Simulation summary

formula & symmetry & system & method & calculated band gap [eV] & measured \\
\hline
w-BN & - & [0001] axis strained uniaxially by +2% & non-SCC DFTB (tight binding) & 7.94 & unstrained BN (hexagonal, P63/mmc): band gap 6.4 eV (approximate) \\
trigonal MgZnBiI & P3m1, No. 156 & - & r2SCANh & 0.36 & - \\
TiO2(B) & C2/m, No. 12 & [010] axis strained uniaxially by +3.6% & LDA & 2.63 & TiO2 (TiO2 (B), C2/m): band gap 3.0 eV (n-type) \\
monoclinic Ga4PAs2Sb & Pm, No. 6 & with the lattice vectors of In4PAs2Sb & r²SCAN & 0.00 & - \\
tetragonal Ni2CuAl3 & P4mm, No. 99 & - & LAK & 0.00 & - \\
rhombohedral PbMgS2 & R3m, No. 160 & - & optB88-vdW & 1.22 & - \\
kesterite Ag2ZnSiSe4 & - & under uniaxial strain of +2% in the [100] direction, other dimensions fixed & PBE0@PBE & 2.37 & - \\
orthorhombic ScPb2NbO6 & Pmm2, No. 25 & -4.5% isotropic strain within the (010) plane & GGA-PBE & 2.33 & unstrained ScPb2NbO6 (alloy, Pm-3m): band gap 3.2 eV (optical absorption edge) \\
NbWMoS6 & Cm & - & optB86b-vdW & 0.00 & - \\
monoclinic SnWO5 & Pm, No. 6 & [001] axis strained uniaxially by -1.2% & GGA-PBEsol & 0.42 & - \\
orthorhombic GaB5N4P2 & Amm2, No. 38 & pressure: 1.5 GPa & HSE06@PBE & 1.33 & - \\
rhombohedral LaBiAl2O6 & R32, No. 155 & -1% isotropic strain within the (0001) plane & GGA-PBEsol & 2.75 & - \\
orthorhombic ZnGePAs & I2_12_12_1, No. 24 & [010] axis strained uniaxially by -2% & GGA-PBE & 0.53 & - \\
rhombohedral NbTi3C4 & R-3m, No. 166 & -1% isotropic strain within the (0001) plane & LDA & 0.00 & - \\
MgY2Te4 & P-6m2 & - & HSE06@PBE & 1.88 & - \\
orthorhombic AlGa2P3 & Imm2, No. 44 & pressure: 8 GPa & HSE06@PBE & 2.13 & - \\